Compound  Space group  Theory  Volume [Å³ per atom]  measured
K2MoCl6  Fm-3m  PBEsol  25.5  volume 26.55 Å³/atom (diffraction)